In the lab, SrFe2P4O14 (P-1) shows a = 4.795, b = 7.108, c = 7.83 Å (diffraction, on the paper's own axes). We ran PBEsol on SrFe₂P₄O₁₄ (P-1, no. 2) ((001) plane strained biaxially by +3%) (remark: not the ground state) and found that its unit-cell edge length a is 4.962 angstrom, its lattice parameter b is 7.361 angstrom, its cell length c is 7.678 angstrom, its density is 3.401 g/cm3, its average nearest-neighbor distance ⟨dNN⟩ is 1.626 angstrom and its shortest Fe nearest-neighbour distance is 1.949 angstrom.
When In2NAs (P3m1) (-1.5% biaxial strain in the (10-10) plane, other dimensions held) is calculated with PBE, the computed bandgap is 0.00 eV.
We ran PBE on LaAgPbSb (P4/nmm, no. 129) and found that its average volume per atom is 27.6 Å³ per atom.
When In₄P₂AsSb (R3m, no. 160) ((0001) plane strained biaxially by +1.6%) is calculated with PET-MAD-S 1.6 (machine-learned potential), the average volume per atom is 29.1 Å³ per atom.
When Ba3ZrSn2O9 (P4/mmm) is calculated with PBE, the static dielectric constant ε0 is 32.0.
When Ca4Se3Te (Cm) is calculated with PBEsol, the density is 3.003 g/cm3, the average nearest-neighbor distance ⟨dNN⟩ is 2.836 angstrom, the unit-cell edge length a is 15.57 angstrom, the lattice parameter b is 4.688 angstrom, the cell length c is 8.089 angstrom and the angle β between the conventional lattice vectors a and c is 100.5 °.
We ran PBEsol on ZnPbS₂ (Pmmn, no. 59) (remark: without LO-TO splitting) and found that its highest Γ-point phonon frequency is 278 cm^-1.
We ran PET-OMat-S (machine-learned potential) on PbZnTe₂ (P6₃mc, no. 186) and found that its heat of formation is -0.32 eV per atom.
When TaHf2C3 (Immm) is calculated with PET-OMat-S (machine-learned potential), the average volume per atom is 12.0 Å³ per atom.
When SiC₇ (P-43m, no. 215) ((001) plane strained biaxially by +2%) is calculated with PBE, the average volume per atom is 7.1 Å³ per atom.
We ran PET-OMAD-S (machine-learned potential) on CsKBrI (P4mm, no. 99) ((100) plane strained biaxially by +2%) and found that its strain energy Es is 1.256 meV per atom and its avg. in-plane stress (+ = tension) is 0.223 GPa.
We ran PBEsol on Ir₂PtNiSi₄ (Pm, no. 6) and found that its shortest Pt nearest-neighbour distance is 2.387 angstrom and its longest Pt–X distance (X = first-shell neighbor) is 2.950 angstrom.
When CaSnCl₄ (P4/nmm, no. 129) (at a pressure of 3 GPa) is calculated with rev-vdW-DF2, the volume change is -9.954 %.
We ran optB88-vdW on AgInPI (R3m) (on the lattice of NaInPI) and found that its DOS near EF (about ±0.2 eV) is 0.273 states/eV per atom and its mean magnitude of the group velocity on the Fermi surface is 5.432 10⁵ m/s.
When Ag3Cl2Br (Immm) is calculated with PBE, the unit-cell edge length a is 4.021 angstrom, the lattice parameter b is 5.699 angstrom, the cell length c is 12.04 angstrom, the density is 5.713 g/cm3 and the average nearest-neighbor distance ⟨dNN⟩ is 2.800 angstrom.
When LaYAl2O6 (R32) (+1% uniaxial strain along [0001]) is calculated with SevenNet-l3i5+D3(BJ) (machine-learned potential), the strain energy Es is 1.058 meV per atom and the uniaxial stress (tension positive) is 3.184 GPa.
We ran PBE+U on Rb2VW3O12 (Cm) and found that its heat of formation is -2.34 eV per atom.
When ScInO₃ (R-3, no. 148) is calculated with HSE06, the computed bandgap is 5.11 eV.
As measured, GaAlO3 (alloy, R-3c) has a band gap of 6.45 eV (film, XPS energy-loss onset). We ran r2SCAN on GaAlO₃ (R3c, no. 161) ((0001) plane strained biaxially by -1.5%) and found that its computed bandgap is 4.90 eV.
When V₂WMoS₈ (P-6m2, no. 187) is calculated with rev-vdW-DF2, the total magnetic moment per atom is 0.12 μB per atom.
When Au (Im-3m, no. 229) is calculated with SCAN, the DOS near EF (about ±0.2 eV) is 0.272 states/eV per atom, the mean magnitude of the group velocity on the Fermi surface is 14.69 10⁵ m/s, the elastic stiffness c11 is 169.1 GPa, the elastic stiffness c12 is 173.9 GPa and the elastic stiffness c44 is 61.48 GPa.
Experimentally, PtNi3 (Cu3Au type, Pm-3m) at ambient pressure has a saturation moment per atom of 0.415 μB (0 K, ordered state). When Cu3Au-type PtNi₃ (at a pressure of 6 GPa) is calculated with PBE, the total magnetic moment per atom is 0.59 μB per atom.
We ran PBEsol on Ba₂PbTi₃O₉ (P-3m1, no. 164) and found that its heat of formation is -2.94 eV per atom.
When NbSSe (P-6m2, no. 187) is calculated with PBE+D3(BJ), the heat of formation is -1.01 eV per atom.